Compound; Symmetry; System; Theory; Remark; Result; expt.
KBiO2; No. 166; at 5 GPa; GGA-PBE; -; change in cell volume -6.223 %; -
KVSe2; No. 160; -; vdW-DF2; -; net magnetic moment μ 0.50 μB per atom; -
La3ScO6; No. 146; -; GGA-PBEsol; -; atomic volume 15.4 Å³/atom; -
BaMgTi2O6; No. 25; -; GGA-PBE; without LO-TO splitting; highest Γ-point phonon frequency 787 cm^-1; -
zinc phosphide; No. 224; at 12 GPa; PET-OMAD-S (machine-learned potential); -; atomic volume 15.8 Å³/atom; Zn3P2 (P42/nmc) at ambient pressure: volume 18.59 Å³/atom (diffraction)
ordered Cs0.5K0.5F; No. 123; on the lattice of CsRbF2; GGA-PBE; -; theoretical minimum direct band gap 4.909 eV; -
MgCdHg3ZnTe6; No. 1; -; PET-OMAD-S (machine-learned potential); -; atomic volume 33.1 Å³/atom; -
V2HfSi; No. 225; -; GGA-PBEsol; doubtful; "ρ_calc 8.980 g cm⁻³; mean NN distance 2.646 Å; a-axis length 6.110 Å; ⟨d_NN⟩ (Hf site, 8-fold coordination) 2.646 Å"; -
Sr2CaTeO6; No. 12; -; GGA-PBEsol; -; atomic volume 13.8 Å³/atom; Sr2CaTeO6 (P21/c): volume 13.91 Å³/atom (diffraction)
Pd; Fm-3m; -2% biaxial strain in the (110) plane; GGA-PBEsol; -; "N(E) within ~0.2 eV of E_F 2.027 states/eV per atom; average Fermi velocity 3.120 10⁵ m/s; strain energy per atom 8.862 meV per atom; average in-plane stress (σ_xx + σ_yy)/2 (tensile > 0) -5.071 GPa"; -
Fe2CoMn; No. 123; -; GGA-PBEsol; -; lowest Γ-point phonon frequency excluding acoustic modes (imaginary reported as negative) 210.7 cm^-1; -
nickel selenide; No. 131; +3% uniaxial strain along [001]; PET-OMat-S (machine-learned potential); without LO-TO splitting; highest Γ-point phonon frequency 294 cm^-1; -
GeTaCSn; No. 25; -; r²SCAN; -; "N(E) within ~0.2 eV of E_F 0.487 states/eV per atom; average Fermi velocity 4.732 10⁵ m/s"; -
Tl2LiInCl6; No. 164; -2% uniaxial strain along [0001]; PET-OMat-S (machine-learned potential); -; "strain energy per atom 1.127 meV per atom; σ_uniaxial (tensile > 0) -0.628 GPa"; -
Mg2GeSiN4; No. 7; -; GGA-PBE; doubtful: it includes the strain energy of another functional's geometry; E_f -0.83 eV atom⁻¹; -
Sr6PbSnO2; No. 123; -; MACE-MPA-0+D3(BJ) (machine-learned potential); -; E_f -1.64 eV atom⁻¹; -
Mg3SnSe2Te2; Pmmm; +2.25% uniaxial strain along [001]; GGA-PBE; -; "N(E) within ~0.2 eV of E_F 0.063 states/eV per atom; strain energy per atom 3.123 meV per atom; σ_uniaxial (tensile > 0) 1.684 GPa"; -
TiSn3S8; No. 166; -; GGA-PBE; -; atomic volume 23.6 Å³/atom; -
WCrN2; No. 156; on the lattice of WMoN2; LDA (VWN); -; "N(E) within ~0.2 eV of E_F 0.431 states/eV per atom; average Fermi velocity 2.489 10⁵ m/s; spin polarization around the Fermi energy 8.51 %; highest spin magnetic moment among all atomic sites 1.619 Bohr magnetons"; -
Ag4VO4; No. 82; +1% biaxial strain in the (100) plane, other dimensions held; GGA-PBEsol; doubtful; N(E) within ~0.2 eV of E_F 0.227 states/eV per atom; -
CsH2SbO4; No. 4; -2.25% biaxial strain in the (001) plane; GGA-PBE; -; "strain energy per atom 2.476 meV per atom; average in-plane stress (σ_xx + σ_yy)/2 (tensile > 0) -0.875 GPa"; -
ordered Sn0.5Si0.5O2; No. 65; -; rev-vdW-DF2; -; theoretical minimum direct band gap 1.859 eV; -
MgZn2O3; No. 36; -3% biaxial strain in the (001) plane; PBE+D3(BJ); -; theoretical band gap 1.48 eV; MgZn2O3 (alloy, P63mc): band gap 3.99 eV (film, optical transmission)
Cs2ZnS2; Ibam; +3% biaxial strain in the (001) plane; LDA; -; atomic volume 30.8 Å³/atom; -
Hf2TiNbN4; No. 160; +2% biaxial strain in the (0001) plane, other dimensions held; GGA-PBEsol; doubtful; strain energy per atom 16.75 meV per atom; -
PdCuIr4; No. 123; -; MACE-MPA-0 (machine-learned potential); -; K_0 200 GPa; -
Li2PtH4; I4/mmm; -; HSE06@PBE; -; theoretical band gap 2.70 eV; -
Pd5CuSn6; No. 164; on the lattice of Au5CuSn6; MS2; -; N(E) within ~0.4 eV of E_F 0.464 states/eV per atom; -
Sn2Ge3SiN8; No. 8; +0.5% biaxial strain in the (001) plane; GGA-PBEsol; -; "strain energy per atom 0.819 meV per atom; average in-plane stress (σ_xx + σ_yy)/2 (tensile > 0) 2.446 GPa"; -
zinc-blende FeN; F-43m; +2.4% biaxial strain in the (001) plane; PET-MAD-S 1.6 (machine-learned potential); -; lowest Γ-point phonon frequency excluding acoustic modes (imaginary reported as negative) 643.2 cm^-1; -
HfMnSi2; No. 31; -; r²SCAN; doubtful: it includes the strain energy of another functional's geometry; E_f -0.47 eV atom⁻¹; -
TiTa2NbRu4; Cmmm; -; GGA-PBEsol; -; N(E) within ~0.2 eV of E_F 0.920 states/eV per atom; -